DFT results

[PBEsol] BaZnAsF [P4/nmm], (100) face, 6.3 Å slab: electron affinity = 2.89 eV
[LAK] 2H-SnS₂ [P3̄m1], 2D sheet, N = 4 layers: electron affinity = 5.00 eV; vs observed: SnS2 (P-3m1): electron affinity = 4.24 eV
[RPBE] SnSiO4 [C2221], (110) surface, 15.3 Å film: electron affinity = 5.35 eV
[PBE] orthorhombic tridymite (SiO2) [C2221], (110) surface, 4.4 Å film: electron affinity = 2.97 eV; vs observed: SiO2 (amorphous): electron affinity = 0.9 eV (298 K)
[optB86b-vdW] AgNO₂ [Imm2], 2D sheet, N = 3 layers: electron affinity = 5.92 eV
[LDA] greenockite (CdS), (112̄0) face, 10.5 Å slab: electron affinity = 4.40 eV; vs observed: CdS (P63mc): electron affinity = 4.8 eV (single crystal, photoemission)
[LDA] WS₂ [P6₃/mmc], 2D sheet, N = 3 layers: electron affinity = 4.24 eV; vs observed: WS2 (R3m): electron affinity = 3.62 eV (film, 1 layer, inverse photoemission with UPS)
[r2SCAN] Sc₅InN₆ [C2/m], (100) face, 14.3 Å slab: electron affinity = 2.98 eV